Computed values

Q: What does DFT-r2SCAN give for hexagonal GaNi (P6/mmm)?
A: The G is 81.9 GPa, the tensile modulus is 207 GPa, the Poisson's ratio is 0.26, the D_calc is 7.69 g/cm3, the B is 147 GPa and the universal elastic anisotropy (AU) is 0.20.

Task: estimate the r²SCAN+rVV10 result for orthorhombic AsF3 (Pna21).
Answer: G 6.9 GPa, tensile modulus 18.0 GPa, Poisson's ratio 0.31, D_calc 3.65 g/cm3, B 15.5 GPa and universal elastic anisotropy (AU) 1.3

Task: estimate the DFT-r2SCAN result for Ba8In2Sn (C2/m).
Answer: G 9.0 GPa, tensile modulus 22.5 GPa, Poisson's ratio 0.25, D_calc 4.65 g/cm3, B 14.1 GPa and universal elastic anisotropy (AU) 0.80

Q: What does DFT-r2SCAN give for cubic Cu3Sb4Sc3 (I-43d)?
A: The G is 47.4 GPa, the tensile modulus is 120 GPa, the Poisson's ratio is 0.27, the D_calc is 6.75 g/cm3, the B is 86.8 GPa and the universal elastic anisotropy (AU) is 0.03.

As measured, BiSe (P-3m1) has a density of 7.98 g/cm³.
Task: estimate the r²SCAN+rVV10 result for nevskite (BiSe).
Answer: G 18.5 GPa, tensile modulus 47.4 GPa, Poisson's ratio 0.28, D_calc 7.96 g/cm3, B 32.5 GPa and universal elastic anisotropy (AU) 2.0

Q: What does DFT-r2SCAN give for tetragonal IrNb2Ta (P42/mmc)?
A: The G is 119 GPa, the tensile modulus is 307 GPa, the Poisson's ratio is 0.29, the D_calc is 13.6 g/cm3, the B is 242 GPa and the universal elastic anisotropy (AU) is 0.50.

Task: estimate the r²SCAN+rVV10 result for Ba2La3Te6 (C2/m).
Answer: G 18.7 GPa, tensile modulus 47.4 GPa, Poisson's ratio 0.27, D_calc 5.41 g/cm3, B 34.2 GPa and universal elastic anisotropy (AU) 1.7

Task: estimate the DFT-r2SCAN result for Sr3IrGa (Pmmn).
Answer: G 11.3 GPa, tensile modulus 29.6 GPa, Poisson's ratio 0.30, D_calc 5.51 g/cm3, B 21.2 GPa and universal elastic anisotropy (AU) 9.5

Q: What does DFT-r2SCAN give for Rb2BaPt2(CN)8 (P4/mmm)?
A: The G is 8.3 GPa, the tensile modulus is 22.3 GPa, the Poisson's ratio is 0.34, the D_calc is 3.53 g/cm3, the B is 19.7 GPa and the universal elastic anisotropy (AU) is 2.8.

When CSTi2 (P63/mmc) is measured, the shear modulus is 129 GPa (polycrystal, sound velocity), the Young's modulus is 290 GPa (211 MAX phase), the Poisson's ratio is 0.16 (ultrasonic pulse-echo sound velocities), the density is 4.62 g/cm³ (211 MAX phase) and the bulk modulus is 191 GPa (powder, 298 K, high-pressure XRD).
Q: What does DFT-r2SCAN give for H-phase CSTi2?
A: The G is 141 GPa, the tensile modulus is 338 GPa, the Poisson's ratio is 0.20, the D_calc is 4.66 g/cm3, the B is 189 GPa and the universal elastic anisotropy (AU) is 0.08.

Q: What does DFT-r2SCAN give for MgPt5Au2 (I4/mmm)?
A: The G is 55.2 GPa, the tensile modulus is 152 GPa, the Poisson's ratio is 0.38, the D_calc is 18.3 g/cm3, the B is 203 GPa and the universal elastic anisotropy (AU) is 0.30.

Task: estimate the DFT-r2SCAN result for orthorhombic Au3GaY2 (Pmm2).
Answer: G 33.3 GPa, tensile modulus 89.8 GPa, Poisson's ratio 0.35, D_calc 10.9 g/cm3, B 91.2 GPa and universal elastic anisotropy (AU) 0.53

Q: What does DFT-r2SCAN give for hexagonal Al3CuGe2Mg3 (P-62m)?
A: The G is 46.1 GPa, the tensile modulus is 115 GPa, the Poisson's ratio is 0.25, the D_calc is 3.88 g/cm3, the B is 76.9 GPa and the universal elastic anisotropy (AU) is 0.10.

Q: What does DFT-r2SCAN give for tetragonal Cu12GeSi3 (P4/mmm)?
A: The G is 61.7 GPa, the tensile modulus is 164 GPa, the Poisson's ratio is 0.33, the D_calc is 8.07 g/cm3, the B is 158 GPa and the universal elastic anisotropy (AU) is 0.41.

Experiment gives LiSbZn (GaGeLi type, P63mc) a density of 5.222 g/cm³.
Q: What does DFT-r2SCAN give for cubic LiSbZn (F-43m)?
A: The G is 31.7 GPa, the tensile modulus is 77.7 GPa, the Poisson's ratio is 0.23, the D_calc is 5.05 g/cm3, the B is 47.4 GPa and the universal elastic anisotropy (AU) is 0.22.

Q: What does DFT-r2SCAN give for orthorhombic Co3NiZr4 (Pmm2)?
A: The G is 29.5 GPa, the tensile modulus is 82.4 GPa, the Poisson's ratio is 0.40, the D_calc is 7.61 g/cm3, the B is 130 GPa and the universal elastic anisotropy (AU) is 7.2.